Simulation summary

HSE06 predicts that lutetium indium aluminum oxide (LuInAl₂O₆) (P4/mmm) (cell parameters taken from LuBiAl₂O₆) has a calculated min. direct gap of 0.900 eV.
HSE06 predicts that BaLuTe2F (P4/mmm) has a calculated min. direct gap of 1.611 eV.
LC-ωPBE predicts that monoclinic AgCNS ((100) biaxial strain, ε = -1%) has a calculated min. direct gap of 8.856 eV.
PBEsol predicts that BN (F-43m) (+3.6% shear strain between [110] and [001]) has a calculated min. direct gap of 8.093 eV. When BN (hexagonal layered, P63/mmc) is measured, the smallest direct gap is 6.36 eV (film, 300 K, photocurrent excitation spectroscopy).